Mn2Fe2BAs2 [I4/m, tetragonal] by r2SCAN meta-GGA → density 7.19 g/cm³, energy above competing phases 138 meV/atom, states at Fermi level 0.35 per eV per atom
SiSe2(110) slab [I-43m, cubic] by r2SCAN meta-GGA → surface energy 0.41 J/m²
Sr2MgOsSi2 [P4/nmm, tetragonal], elements: metals by r2SCAN meta-GGA → energy of the cheapest swap of two unlike atoms 2.38 eV
Hf2GeSiO8 [I-4m2, tetragonal], interstitial Ag (Ag(i)) by r2SCAN, against HSE06's band edges → defect's donor level, below the conduction-band bottom 2.17 eV, defect's deepest level, from the nearer band edge 2.17 eV, defect's acceptor level, above the valence-band top 4.70 eV
TiTaTe4 [P2/m, monoclinic] by r2SCAN+rVV10 → density 7.46 g/cm³, energy above competing phases 16 meV/atom, cohesive energy 4.49 eV/atom, states at Fermi level 0.54 per eV per atom
Na2WO4 [Fddd, orthorhombic] by r2SCAN meta-GGA → net magnetic moment 0.00 μB per atom
Sr2Cd(PO4)2 [R3, rhombohedral] by r2SCAN meta-GGA → formation energy -2.76 eV per atom
Sr2Pb2TeSe3 [I4/mmm] by r2SCAN+rVV10 → volume 31.2 Å³ per atom
AlNb3O6 [P6322, hexagonal] by HSE06 hybrid DFT → calculated least direct gap 2.30 eV
PbS [C2/c, monoclinic] by r2SCAN+rVV10 → volume 26.6 Å³ per atom [lab value: PbS (Fm-3m): volume = 25.86 Å³/atom (120 K, diffraction)]
Sc2GaAlO6 [P21/c, monoclinic] by r2SCAN meta-GGA → volume 9.6 Å³ per atom
NaHoGe2Te4 [P21/m, monoclinic] by HSE06 hybrid DFT (remark: 4f levels left out) → calculated least direct gap 1.22 eV, calculated band gap with spin-orbit coupling 1.17 eV
TiIr7 [Fm-3m] by r2SCAN meta-GGA → bulk modulus 348 GPa
CsAg2VSeS3 [P1, triclinic] by r2SCAN+rVV10 → net magnetic moment 0.00 μB per atom
La8Ta7PO32 [P1, triclinic] by r2SCANh → density 7.56 g/cm³, energy above competing phases 76 meV/atom
Sr3Po2Br2 [R-3m, rhombohedral] by r2SCAN+rVV10 → bulk modulus 20 GPa
NaW2O4F5 [P1] by r2SCAN+rVV10 → formation energy -2.64 eV per atom
Fe4Co [I4/mmm], (103) surface by r2SCAN meta-GGA → surface energy 2.71 J/m²
TaMnSi(210) slab [Pnma, orthorhombic] by r2SCAN meta-GGA → work function 4.64 eV
hexagonal YSF by HSE06 hybrid DFT → calculated least direct gap 4.37 eV
LiRhTe2 [R-3m, rhombohedral] by r2SCAN meta-GGA → density 6.57 g/cm³, energy above competing phases 103 meV/atom, cohesive energy 3.51 eV/atom
Li7CuCl8 [Fm-3m, cubic] by r2SCAN meta-GGA → volume 16.7 Å³ per atom
Mg7Be16N15 [C2/m] by r2SCAN meta-GGA → net magnetic moment 0.00 μB per atom
LaNiZn [P-62m, hexagonal] by r2SCAN meta-GGA → shear modulus 23 GPa, Young's modulus 64 GPa
BaLa2PdPt2 [P21/m, monoclinic] by r2SCAN+rVV10 → volume 26.4 Å³ per atom
MgZrRh2(102) slab [P4/mmm, tetragonal] by r2SCAN meta-GGA → surface energy 1.77 J/m²
Pd3Au3Hg2Cd5 [C2/m, monoclinic] by r2SCAN meta-GGA → calculated band gap 0.00 eV
Mn3CoSi6 [P-4c2, tetragonal] by r2SCAN meta-GGA → volume 12.1 Å³ per atom
CsTi9Nb6N18 [P-31m, trigonal] by r2SCAN meta-GGA → density 5.41 g/cm³, energy above competing phases 115 meV/atom, cohesive energy 6.40 eV/atom, states at Fermi level 0.32 per eV per atom
β-Hf2O(PO4)2 by r2SCAN meta-GGA → net magnetic moment 0.00 μB per atom
Al2S3(20-1) slab [C2/m, monoclinic] by r2SCAN meta-GGA → surface energy 0.17 J/m²
GdSiO3 [P21/c] by HSE06 hybrid DFT → calculated least direct gap 5.11 eV